compound; space group; case; method; remark; atomic volume [Å³/atom]; observed
ordered W0.75Mo0.25SO; Pm; -1% strain applied along the [100] axis; BEEF-vdW; -; 15.9; -
ordered InP0.4As0.4Sb0.2; Cm; -; HISS+SOC; -; 27.9; -
rhombohedral germanium(II) telluride; -; -; LDA; -; 25.4; GeTe (Fm-3m): volume = 26.81 Å³/atom (diffraction)
BaMgIn2Ge; Imm2; -; HSE06; -; 27.6; -
ordered Cd0.25Mg0.75S0.5Te0.5; Pm; -; LDA; -; 27.3; -
Ca3PCl3; Cmmm; -; HSE06; -; 26.4; Ca3PCl3 (Pm-3m): volume = 26.22 Å³/atom (diffraction)
SnPbGe3Si3; Pm; -0.8% isotropic strain within the (001) plane; PBEsol; -; 24.7; -
SnGe2S6; Fdd2; -; PBEsol; -; 28.7; -
CaAuB; P-6m2; -; PET-OMat-S (machine-learned potential); -; 18.3; -
Mn2OSe; I-42d; -; TPSSh; not the ground state; 18.7; -
CuAuSn; I4mm; -; r²SCAN; -; 17.9; -
La3Cu; P4/mmm; -; r²SCAN; -; 30.6; -